Formula & Symmetry & System & Method & Remark & Result & experiment \\
\hline
triclinic BiGdSrBaO6 & P-1, No. 2 & - & DFT (r2SCAN) & the magnetic order is undecided & highest magnetic moment on any atom 6.83 μB; saturation magnetic polarisation J_s 0.00 T; min(E_non-FM) − E_FM 0.0 meV per magnetic atom & - \\
tetragonal CoScC2 & P4/nmm, No. 129 & face: (1 1 0) & DFT (r2SCAN) & - & E_surf of the energetically most favourable (110) termination 1.06 J m-2; work function of the most stable (110) termination 3.20 eV & - \\
chalcopyrite-type LiPN2 & - & - & hybrid DFT (HSE06) & - & calculated electronic band gap 5.13 eV & - \\
tetragonal AlZnBS4 & I-4, No. 82 & - & r2SCAN+rVV10 & - & ρ 2.97 g/cm³; E_hull (compound itself excluded from the hull) 23 meV atom⁻¹; cohesive energy E_c 4.33 eV per atom & - \\
monoclinic Na3BN2 & P2_1/c, No. 14 & - & DFT (r2SCAN) & - & V/N 13.5 Å^3/atom & volume = 13.87 Å³/atom (diffraction) \\
triclinic CaSrNaSi4O10F & P-1, No. 2 & - & DFT (r2SCAN) & - & net magnetization 0.00 μB/atom & - \\
triclinic Mn3NiNd4O12 & P-1, No. 2 & - & r2SCAN+U & - & formation energy per atom -2.88 eV per atom & - \\
ZnInAsSe & I212121 & - & DFT (r2SCAN) & - & net magnetization 0.00 μB/atom & - \\